DFT results

Li3Mg2NbO6 in Fddd by HSE06 hybrid DFT -> volume 9 Å³/atom
SrTi4Zn in P-3m1 by r2SCAN+rVV10 -> volume 23 Å³/atom
Li2BiTaO6 in P222_1 by r2SCAN+rVV10 -> volume 12 Å³/atom
BeZnP4 in P4_1 by r2SCAN meta-GGA -> volume 18 Å³/atom
Ba3Rh4Zn4 in I-43m by r2SCAN meta-GGA -> volume 22 Å³/atom
W2CoIn in I4/mmm by r2SCAN meta-GGA -> volume 17 Å³/atom
ordered K0.25Li0.75NbO2 in P-3m1 by r2SCAN meta-GGA -> volume 10 Å³/atom
Sr2TaN3 in C2/c by r2SCAN meta-GGA -> volume 18 Å³/atom [experiment: volume 17.68 Å³/atom (diffraction)]
ilmenite-type ZnSiO3 in R-3 by HSE06 hybrid DFT -> volume 9 Å³/atom [experiment: ZnSiO3 (C2/c): volume 11.05 Å³/atom (diffraction)]
W3MoGe in P4/nmm by r2SCAN meta-GGA -> volume 16 Å³/atom
Cs3RbPtTe in P21/m by r2SCAN+rVV10 -> volume 43 Å³/atom
BaSr2As2S6 in Cc by optB86b-vdW -> volume 26 Å³/atom